Y2Mo3O12 (P-421m): calculated and measured properties

Density: calculated: DFT (r2SCAN) 3.81 g/cm³ | expt.: 4.79 g/cm³ (tetragonal)
Volume: calculated: DFT (r2SCAN) 16.86 Å³/atom | expt.: 16.54 Å³/atom (293 K, diffraction)